{"compound": "Sn3SiSe8", "space_group": "P-3m1", "method": "PBE+D3(BJ)", "length of lattice vector a [Å]": 3.747, "c [Å]": 24.07, "crystallographic density Dx [g/cc]": 5.765, "mean NN distance [Å]": 2.669}
{"compound": "Ag2V3S6Te", "space_group": "P-62m", "system": "+1.2% uniaxial strain along [1-100]", "method": "PET-OMat-S (machine-learned potential)", "ΔE vs. the undeformed cell [meV atom⁻¹]": 0.812, "σ_uniaxial (tensile > 0) [GPa]": 1.252}
{"compound": "MnGeO3 ilmenite", "system": "(0001)-plane biaxial strain: +1.6%", "method": "GGA-PBEsol", "calculated minimum vertical band gap [eV]": 0.956}
{"compound": "InBi5", "space_group": "P-62m", "method": "r²SCAN", "remark": "doubtful", "D(E) averaged from about 0.2 eV below to about 0.2 eV above EF [states/eV per atom]": 0.517}
{"compound": "rhombohedral Cu2Al3", "space_group": "#166", "method": "LAK", "D(E) averaged from about 0.2 eV below to about 0.2 eV above EF [states/eV per atom]": 0.278}
{"compound": "cubic LiSrTiH6", "space_group": "#216", "system": "-3% strain along [111], no Poisson relaxation", "method": "RPBE", "magnetization M [μ_B/atom]": 0.11}
{"compound": "SnGe2SiO8", "space_group": "P3", "system": "at 10 GPa", "method": "GGA-PBE", "calculated minimum vertical band gap [eV]": 3.245}
{"compound": "orthorhombic MgZn6O7", "space_group": "#44", "system": "(001)-plane biaxial strain: +1%", "method": "PBE+D3(BJ)", "calculated Eg [eV]": 1.10}
{"compound": "orthorhombic MgZn2O3", "space_group": "#36", "system": "(001)-plane biaxial strain: -1.5%", "method": "GGA-PBE", "length of lattice vector a [Å]": 3.248, "lattice constant b [Å]": 16.78, "c [Å]": 5.339, "crystallographic density Dx [g/cc]": 4.635, "mean NN distance [Å]": 1.981, "smallest first-neighbour distance of magnesium [Å]": 1.973}
{"compound": "ScAlO3", "space_group": "Cm", "method": "HSE03", "calculated minimum vertical band gap [eV]": 4.626}
{"compound": "monoclinic Y2In3AlN6", "space_group": "#8", "method": "GGA-PBEsol", "calculated minimum vertical band gap [eV]": 0.618}
{"compound": "tetragonal Cs2BrI", "space_group": "#123", "system": "-1.5% (001) biaxial strain, out-of-plane dimension fixed", "method": "GGA-PBE", "lowest zone-center optical phonon frequency (negative if imaginary) [cm-1]": 33.20, "relative permittivity εr (electronic contribution, averaged over directions)": 3.150}
{"compound": "monoclinic In3PAsBi", "space_group": "#6", "system": "(001)-plane biaxial strain: -1.6%", "method": "SevenNet-0 (machine-learned potential)", "ΔE vs. the undeformed cell [meV atom⁻¹]": 2.734, "average in-plane stress (tensile positive) [GPa]": -0.872}
{"compound": "hexagonal MnNiGe", "method": "r²SCAN", "D(E) averaged from about 0.2 eV below to about 0.2 eV above EF [states/eV per atom]": 0.562, "spin polarization near EF [%]": -45.68, "maximum atom-resolved spin moment [Bohr magnetons]": 3.606}
{"compound": "triclinic CuH4CoO4", "space_group": "#2", "method": "r²SCAN+rVV10", "maximum atom-resolved spin moment [Bohr magnetons]": 2.607}
{"compound": "trigonal ZnSiN2", "space_group": "#156", "system": "-0.5% strain applied along the [0001] axis", "method": "HSE06@PBE", "calculated minimum vertical band gap [eV]": 2.246}
{"compound": "HfNBr", "space_group": "Pmmn", "system": "at 2 GPa", "method": "PBE+D3(BJ)", "lowest zone-center optical phonon frequency (negative if imaginary) [cm-1]": 55.41, "relative permittivity εr (electronic contribution, averaged over directions)": 5.720}
{"compound": "rhombohedral GeC", "space_group": "#166", "method": "GGA-PBE", "lowest zone-center optical phonon frequency (negative if imaginary) [cm-1]": 134.7}
{"compound": "Li2AgSn", "space_group": "F-43m", "system": "at 10 GPa", "method": "PBEsol+D3(BJ)", "calculated Eg [eV]": 0.00}
{"compound": "wurtzite GaAs", "measured": "GaAs (F-43m): volume 22.59 Å³/atom (diffraction)", "method": "GGA-PBE", "atomic volume [A^3/atom]": 24.0}
{"compound": "HfZrO4", "space_group": "P-4m2", "system": "+3% uniaxial strain along [110]", "method": "GGA-PBE", "atomic volume [A^3/atom]": 11.7}
{"compound": "cubic AlB3P4", "space_group": "#215", "system": "+1.5% strain applied along the [111] axis", "method": "GFN1-xTB (tight binding)", "me* [m0]": 0.09}
{"compound": "monoclinic GaVC2", "space_group": "#8", "system": "(001)-plane biaxial strain: +4.5%", "method": "HSEsol", "calculated Eg [eV]": 0.68}
{"compound": "GaAlBN3", "space_group": "P3m1", "system": "at 9 GPa", "method": "r²SCAN", "atomic volume [A^3/atom]": 8.9}